Calculated properties

We ran DFT (LDA) on Ca2Pt3O8 [R-3m] and found that its E_f is -1.75 eV atom⁻¹.
We ran MACE-MPA-0 (machine-learned potential) on M'-YTaO4 [P2/c] and found that its E_f is -3.43 eV atom⁻¹. Experimentally, it has a formation enthalpy of -2067 kJ/mol (M' monoclinic, powder, 298 K, oxide melt solution calorimetry with literature oxide enthalpies).
When cubic NaO3I [P213, cubic] is calculated with MACE-MPA-0 (machine-learned potential), the E_f is -1.11 eV atom⁻¹. Experimentally, NaO3I (Pnma) has a formation enthalpy of -481.79 kJ/mol (298 K).
We ran SevenNet-0 (machine-learned potential) on tetragonal Ag2PdH4 [I4/mmm, tetragonal] (remark: doubtful: it relaxed to a cell whose proportions differ from the given one's by over 8%) and found that its E_f is 0.09 eV atom⁻¹.